Formula	Symmetry	Case	Theory	Remark	Result	lab value
Ga3AsP2	Cmc21	(100) surface, 11.6 Å film	GGA-PBEsol	-	mean NN distance 2.343 Å; slab thickness between the outermost nuclei 10.08 Å; separation of the closest pair of atoms 2.293 Å	-
lanthanum lutetium telluride LaLuTe6	-	sheet	RPBE	doubtful: it includes the strain energy of another functional's geometry	ΔHf -0.9 eV/atom	-
Sn2GeSi	R3m, rhombohedral	(11-20) surface plane, 6.4 Å film, hydrogen-capped	RPBE	-	surface formation energy with respect to the bulk and H2 molecules 0.227 J/m^2	-
SnSiO4	Cmmm	Bi substituting for Sn, under +2% of biaxial strain in the (001) plane ({001} on the underlying tetragonal axes), 1 in 4	GGA-PBEsol	doubtful	total spin moment ms of the cell 0.249 μ_B; highest spin magnetic moment among all atomic sites 0.055 μ_B	-
tantalum niobium carbide TaNbC	P3m1, trigonal	-	PET-MAD-S 1.6 (machine-learned potential)	-	lowest zone-centre optic mode frequency (negative when imaginary) 127.3 cm^-1	-
lonsdaleite (C)	P63/mmc, hexagonal	(0001) surface plane, 12.5 Å film, hydrogen-capped	HSE06@PBE	-	theoretical lowest direct bandgap 3.041 eV	bulk C (diamond, Fd-3m): smallest direct gap 7.4 eV (single crystal, 300 K, type IIa, optical)
zirconium niobium carbide ZrNbC2	R-3m, rhombohedral	(11-20) surface plane, 6.4 Å film	r²SCAN	-	theoretical energy gap 0.0 eV	-
Li2TeO3	C2/c, monoclinic	-	PBE+D3(BJ)	-	lattice parameter along the a axis 5.024 Å; length of lattice vector b 9.552 Å; unit-cell parameter c 13.06 Å; volumetric mass density 4.036 g/cm3; mean NN distance 1.905 Å; β angle of the conventional unit cell 95.64 deg	-
magnesium manganese boride Mg2MnB6	C2/m, monoclinic	-	GGA-PBEsol	-	lattice parameter along the a axis 8.452 Å; length of lattice vector b 3.012 Å; unit-cell parameter c 6.174 Å	-
zirconium hafnium carbide ZrHfC2	R-3m, rhombohedral	(10-10) surface plane, 3.8 Å film	LDA	doubtful: it includes the strain energy of another functional's geometry	surface formation energy 3.1 J/m^2	-
PtSeTe	P3m1, trigonal	P_Se, 1 in 9	PET-MAD-S 1.6 (machine-learned potential)	-	substitution energy E_sub 0.5 eV	-
Mn3Fe4	R-3m	(0001) surface, 5.6 Å film	GGA-PBEsol	doubtful	surface formation energy 2.6 J/m^2	-
face-centered cubic Pt	-	neutral N_i, 27-atom cell	optB86b-vdW	-	DOS near EF (about ±0.4 eV) 1.264 states/eV per atom	-
CdCl2	Pnnm	(001) surface, 9.7 Å film	HSE06	-	theoretical lowest direct bandgap 3.694 eV	bulk CdCl2 (R-3m): band gap 6.4 eV (single crystal, near-normal-incidence reflectance)
WMo2S4Se2	Cm	sheet, 1 layer	PBE+D3(BJ)	-	conduction band minimum below the vacuum level 3.9 eV	-
intermetallic LuCuAuIn	F-43m, cubic	-	PET-OMat-S (machine-learned potential)	-	Hill-averaged shear modulus GH 25.83 GPa; Young's modulus (Voigt–Reuss–Hill average) 70.81 GPa; ω_max(Γ) of the simulation cell 120.4 cm^-1; ΔH_mix relative to LuAu2In (Fm-3m) and LuCu2In (Fm-3m) 20.10 meV/atom; VRH Poisson's ratio 0.371; vL (polycrystal) 3.245 km/s	-